Computed values

With DFT (PBEsol), we obtain for PdPt3Si4 (No. 6) ((010) biaxial strain ε∥ = +1%, ordered-cell indexing) an electronic density of states near the Fermi level (within about 0.4 eV) of 0.253 states/eV per atom.
Calculations on the (100) surface plane of Pb7S6Se (No. 12) (thickness t = 8.6 Å) with r2SCAN meta-GGA yield an IP of 4.78 eV.
With DFT (PBE), we obtain for the (11-20) surface plane of AgAu3In (No. 156) (thickness t = 6.9 Å) a work function φ of 4.57 eV.
With HSEsol, we obtain for an ultrathin sheet of Ge4H a theoretical minimum direct band gap of 0.549 eV.
Calculations on the (100) surface plane of HZO (HfZrO4) (No. 59) (thickness t = 5.4 Å) with DFT (PBEsol) yield a theoretical minimum direct band gap of 2.533 eV.
With PET-MAD-S 1.6 (machine-learned potential), we obtain for N4Si2Sn (No. 6) a ΔHf of -0.62 eV atom⁻¹.
With DFT (PBE), we obtain for Br6CaCsRbZn (No. 216) (remark: doubtful) an orientationally averaged effective hole mass (harmonic average) of 1.260 m0.
With PET-OMAD-S+D3(BJ) (machine-learned potential), we obtain for the (111) surface of Mg3P2 (Pn-3m) (13.8 Å film) a surface energy of 0.68 J m-2.
Calculations on the (010) surface plane of MoW (No. 65) (thickness t = 18.0 Å) with DFT (PBE) yield an electronic density of states near the Fermi level (within about 0.2 eV) of 0.661 states/eV per atom.
With DFT (PBEsol), we obtain for the (11-20) surface of PbCdTe2 (R-3m) (8.8 Å film) an average nearest-neighbour interatomic distance of 2.851 Å, a slab thickness between the outermost nuclei of 7.417 Å and a closest atom–atom distance of 2.777 Å.
With r2SCAN meta-GGA, we obtain for Ge7Si4Sn (No. 156) a theoretical occupied-unoccupied gap of 0.057 eV.
With MACE-MPA-0 (machine-learned potential), we obtain for CHf2N3Zr2 (No. 164) a C44 of 104.1 GPa, a Hill-averaged Poisson ratio of 0.262, an aggregate compressional wave velocity VP of 6.577 km s⁻¹, a vt (polycrystal) of 3.733 km s⁻¹ and a θD^el of 535.9 K.
Calculations on lutetium chloride (LuCl3) (No. 12) with PBE+D3(BJ) yield a ρ_calc of 4.059 g/cc, an average nearest-neighbour interatomic distance of 2.594 Å, an a-axis length of 6.678 Å, a b-axis length of 11.53 Å, a unit-cell edge length c of 6.375 Å and a β angle of the conventional unit cell of 110.3 °. As measured, it has a density of 3.98 g/cm³ (monoclinic, 298 K, X-ray density) and a = 6.7, b = 11.607, c = 6.396 Å (powder, synchrotron X-ray diffraction, on the paper's own axes).
Calculations on C2TiW (No. 187) with DFT (PBE) yield an electronic density of states near the Fermi level (within about 0.2 eV) of 0.366 states/eV per atom and a Fermi velocity averaged over the Fermi surface of 6.173 10⁵ m/s.
With DFT (PBE), we obtain for the point defect Te_Se^{0} (6-fold site) in a sheet of Sc4Se3Te3 (20 atoms per supercell) a theoretical largest spacing between adjacent energy levels near the Fermi level of 0.641 eV and a theoretical occupied-unoccupied gap of 0.641 eV.
With r2SCAN meta-GGA, we obtain for the point defect B_C in C2HfTi (No. 166) (on 1 of 14 sublattice sites) an energy of substitution of 1.38 eV.